First-principles data

Ga2S3 (Imm2), (110) surface, 13.7 Å film by LDA -> mean NN distance 2.231 Å, distance between the top and bottom atomic planes of the slab 12.78 Å, shortest interatomic distance 2.170 Å
2H beta-gallium selenide, isolated sheet, 4 layers by rev-vdW-DF2 -> E_vac − E_VBM 5.4 eV [experiment: GaSe (P-6m2): ionisation energy 5.4 eV (ultraviolet photoemission in ultrahigh vacuum)]
Sc3AlN4 (Pm-3m) by revTPSS (remark: doubtful: it includes the strain energy of another functional's geometry) -> formation energy per atom -1.7 eV per atom
SnGe (P3m1), (11-20) surface, 6.5 Å film, hydrogen-capped by PBEsol -> E_vac − E_VBM 4.6 eV
LiTaO3 (Cmcm), (010) surface, 3.8 Å film by PBEsol -> E_vac − E_F 5.6 eV
CuSn4 (Ccce), (010) surface, 12.1 Å film by PBE -> surface energy per unit area 0.3 J m-2
SiSSe, isolated sheet by r2SCAN -> hole conductivity effective mass (directional harmonic mean) 0.413 mₑ, average in-plane Young's modulus Y_2D 105.8 N/m
monoclinic ordered Sb₂Se₁.₅Te₁.₅ (C2/m) by PBE0@PBE (remark: doubtful: the gap is so narrow that the bands may be crossed or inverted) -> theoretical bandgap 0.1 eV [experiment: Sb2Se1.5Te1.5 (alloy): optical gap 0.09 eV (optical properties)]
trigonal TaMoSSe₃ (P3m1), As-on-Se substitution (As_Se) (site 2 of 3), under +1% of biaxial strain in the (0001) plane, 16.7% As by PBE+D3(BJ) -> near-Fermi-level density of states (DOS, window half-width ≈ 0.4 eV) 0.480 states/eV per atom
monoclinic SnWO₅ (Pm), vanadium-on-W substitution (site 1 of 2), 1 in 4 by r2SCAN -> net spin magnetization integrated over the cell 0.999 Bohr magnetons, highest spin magnetic moment among all atomic sites 0.144 Bohr magnetons
wurtzite cadmium oxide (112̄0), 3.6 Å film by PBEsol -> surface energy per unit area 0.8 J m-2 [experiment: CdO (Fm-3m): mean surface energy 0.5 J/m² (rough surface enthalpy from heat of dissolution of powder, heat of solution calorimetry)]
orthorhombic ScGe (scandium monogermanide) (Cmcm), (010) surface plane, 5.1 Å film by LDA -> E_vac − E_F 3.2 eV
Ag5CuSn2 (Pm), Sb substituting for Sn (site 2 of 2), 1 in 8 by PET-OMAD-S (machine-learned potential) -> substitution energy E_sub 0.3 eV
Mo4S7Se (P3m1), Br substituting for S (site 5 of 7), 14.3% Br by PBE+D3(BJ) -> lattice parameter along the a axis 3.171 Å, lattice constant c 24.94 Å, mean distance between the dopant and its 3 nearest neighbours 2.684 Å, volume change per atom 3.090 %
rhombohedral SiC₃ (112̄0) (R3m), 4.2 Å film by PBEsol -> E_vac − E_VBM 4.7 eV
trigonal lithium niobate (112̄0), 5.2 Å film by PBE -> electron affinity χ 2.8 eV [experiment: LiNbO3 (R3c): electron affinity 1.5 eV]
MgZnTe2 (P3m1) by HSE06@PBE -> theoretical E_g^dir 2.077 eV
tetragonal ordered Hf₀.₅Zr₀.₅GeO₄ (I4̄), Bi-on-Ge substitution (Bi_Ge) (site 2 of 2), 1 in 4 by PBEsol -> substitution energy E_sub 3.7 eV
cubic ordered Mg₀.₂₅Cd₀.₇₅S (Pm3̄m) by PBE -> mass density 5.028 g/cm^3, mean NN distance 2.724 Å, lattice parameter along the a axis 5.449 Å, average distance d_avg from Cd to the 6 nearest atoms 2.724 Å, average distance d_avg from Mg to the 6 nearest atoms 2.724 Å
rhombohedral BeSiP₂ (112̄0) (R3m), 5.4 Å film by PBEsol -> surface energy per unit area 1.1 J m-2
tetragonal SrGa₄ (I4/mmm), Cd-on-Ga substitution (Cd_Ga) (4-fold site), 12.5% Cd by PBEsol (remark: doubtful) -> mean distance between the dopant and its 4 nearest neighbours 2.692 Å, volume change per atom 2.344 %
Ag₂NiSn, thin film exposing the (100) face, about 9 Å thick (on the ordered crystal's own axes) by PBEsol (remark: doubtful) -> near-Fermi-level density of states (DOS, window half-width ≈ 0.2 eV) 0.561 states/eV per atom
In2GaAsSb2 (Imm2), (010) surface, 19.9 Å film by PBEsol -> E_vac − E_F 4.5 eV
zinc-blende cadmium telluride by PBE -> lattice parameter along the a axis 6.619 Å, mass density 5.497 g/cm^3, mean NN distance 2.866 Å, average distance d_avg from Cd to the 4 nearest atoms 2.866 Å [experiment: a = 6.46 Å (diamond-like), density 5.8 g/cm³ (zinc blende)]